Computed values

With r2SCAN+U, we obtain for Rb2Ni2(SO4)3 (P213) (temperature: 300) (remark: without scattering by spins) a lattice thermal conductivity along the most conductive direction at 300 K (BTE, r2SCAN+U) of 1.26 W m⁻¹ K⁻¹, an average κL at 300 K without isotope scattering (r2SCAN+U, phonon BTE) of 1.27 W m⁻¹ K⁻¹, an a-axis lattice thermal conductivity κ_lat at 300 K (r2SCAN+U, phonon BTE) of 1.26 W m⁻¹ K⁻¹, a b-axis κL at 300 K from the phonon BTE with r2SCAN+U of 1.26 W m⁻¹ K⁻¹ and a lattice thermal conductivity along the c axis at 300 K (BTE, r2SCAN+U) of 1.26 W m⁻¹ K⁻¹.

Measurements on PbZr0.5Ti0.5O3 (perovskite, P4mm) find an electronic permittivity of 5.64 (film, spectroscopic ellipsometry). With HSE06, we obtain for ordered PbZr0.5Ti0.5O3 (P4mm, No. 99) an ε∞ of 5.32, a lowest zone-center optical phonon frequency of 46 1/cm and an ω_max(Γ) with LO–TO splitting of 847 1/cm.

Calculations on NiHf6N4 (Cmcm, No. 63) with r2SCAN yield a bulk modulus K of 229 GPa.

Calculations on Na3Li2Cu3Ti4O12 (C2/m, No. 12) with r2SCAN+U, of the electrons alone, at long wavelengths yield an optical anisotropy Δn of 0.239 and a real part of the refractive index of 2.211.